DFT results

1. ordered SrMgSi0.5Ge0.5 (P4mm), -2.25% uniaxial strain parallel to [110]: r2SCAN meta-GGA near-Fermi-level density of states (DOS, window half-width ≈ 0.2 eV) 0.045 states/eV per atom, elastic strain energy 3.604 meV per atom, uniaxial normal stress (compression negative) -2.018 GPa
2. Cd2Hg4Se3S3 (P1): HISS+SOC average volume per atom 27 Å³/atom
3. FeV (Pm-3m), -1% biaxial strain in the (001) plane: DFT-LDA average volume per atom 11 Å³/atom [expt.: unstrained FeV (Pm-3m): volume 12.32 Å³/atom (diffraction)]
4. GaN (gallium nitride), +3% biaxial strain parallel to (11-20): DFT (PBEsol) (remark: without LO-TO splitting) highest Γ-point phonon frequency 631 cm⁻¹ [expt.: unstrained GaN (P63mc): highest zone-centre phonon 692 cm⁻¹ (300 K, inelastic x-ray scattering)]
5. YNaOS (R-3m): DFT (PBEsol) lowest zone-center optical phonon frequency (negative if imaginary) 106.4 cm⁻¹
6. SiSSe (C2/m), 4 GPa: HSE06+D3 calculated smallest direct gap 3.466 eV
7. LiYTe2 (lithium yttrium telluride) (P3m1): DFT (PBEsol) c13 17.81 GPa, c33 47.90 GPa, c44 1.44 GPa, ν_VRH 0.384
8. intermetallic PdLiIn2 (Fm-3m): MACE-MPA-0 (machine-learned potential) heat of formation -0.5 eV per atom
9. VMnAs (vanadium manganese arsenide) (P4/nmm): r2SCAN meta-GGA near-Fermi-level density of states (DOS, window half-width ≈ 0.4 eV) 0.483 states/eV per atom, largest atomic spin magnetic moment 3.873 Bohr magnetons
10. intermetallic VRuCo2 (P4/mmm): HSE06 hybrid DFT c13 196.8 GPa, c33 462.0 GPa, c44 205.0 GPa, ν_VRH 0.265, longitudinal wave velocity of the polycrystalline aggregate 7.194 km/s, polycrystalline transverse sound velocity 4.070 km/s
11. Ca2AlTaO6 (Fm-3m): r2SCAN meta-GGA me* 0.79 mₑ
12. BaCd2Ge2 (barium cadmium germanide) (Fmmm): HISS average volume per atom 25 Å³/atom [expt.: BaCd2Ge2 (I4/mmm): volume 25.03 Å³/atom (298 K, diffraction)]
13. intermetallic Zr2PdAl3 (R-3m), uniaxial [1-100] strain of +3%, laterally clamped: r2SCAN meta-GGA (remark: without LO-TO splitting) highest Γ-point phonon frequency 428 cm⁻¹
14. intermetallic La4Cd3Ga (R-3m): HSEsol+SOC calculated energy gap 0.0 eV
15. ordered Rb0.5Na0.5GeH3 (Pm): r2SCAN meta-GGA heat of formation -0.1 eV per atom
16. LaMo2Ga2C (lanthanum molybdenum gallium carbide) (P4/mmm), lattice fixed to that of LaMo2Si2C: DFT-LDA near-Fermi-level density of states (DOS, window half-width ≈ 0.2 eV) 0.545 states/eV per atom
17. TaIrCu (Imm2): DFT (PBEsol) (remark: without LO-TO splitting) highest Γ-point phonon frequency 226 cm⁻¹
18. ordered Cu2ZnSnSe3.5S0.5 (P1): DFT (PBEsol) heat of formation -0.4 eV per atom
19. intermetallic RuPt (P-3m1): DFT-LDA near-Fermi-level density of states (DOS, window half-width ≈ 0.2 eV) 1.248 states/eV per atom, mean carrier speed at the Fermi energy 4.039 10⁵ m/s
20. CuHg2ScSe4 (copper mercury scandium selenide) (I-4): r2SCAN meta-GGA (remark: doubtful) direction-averaged hole mass mh (harmonic mean) 1.403 mₑ
21. Pb3CdS2Se2 (R3m), -3% uniaxial strain parallel to [11-20]: HSE06 hybrid DFT (remark: without LO-TO splitting) highest Γ-point phonon frequency 248 cm⁻¹
22. Cs3SbTe3 (R3m): DFT (PBEsol) (remark: doubtful) static εr 9
23. intermetallic YCuAu2 (P4/mmm): HSE06 hybrid DFT calculated energy gap 0.0 eV
24. Cd4Hg2STe5 (P3m1): HSE06 hybrid DFT heat of formation -0.5 eV per atom
25. intermetallic BaY3Al8 (P3m1): DFT-LDA calculated energy gap 0.0 eV
26. Mg2TaCu (I4/mmm): HSE06 hybrid DFT calculated energy gap 0.0 eV
27. Ag3AlGa2O6 (silver aluminum gallium oxide) (C2/m): MS-PBEl average volume per atom 12 Å³/atom
28. Mg3Zn2O5 (Immm), at 4 GPa: mBJ calculated energy gap 4.6 eV
29. IBr (Cmcm): AFQMC cohesive energy (E_coh) 1.422 eV per atom
30. intermetallic Mg2RhAl3 (R-3m): SevenNet-l3i5 (machine-learned potential) c44 43.49 GPa, ν_VRH 0.325, longitudinal wave velocity of the polycrystalline aggregate 6.096 km/s, polycrystalline transverse sound velocity 3.104 km/s, θD from the mean sound velocity 402.7 K
31. VTlF3 (vanadium thallium fluoride) (Pm-3m): HSE06 hybrid DFT density 6.930 g/cm^3, average distance from each atom to its closest neighbor 2.282 angstrom, a 4.214 angstrom, average of the 12 shortest interatomic distances from the Tl site 2.980 angstrom
32. LiAgGa2Te4 (lithium silver gallium telluride) (I-4), +3.6% uniaxial strain parallel to [110]: r2SCAN meta-GGA average volume per atom 31 Å³/atom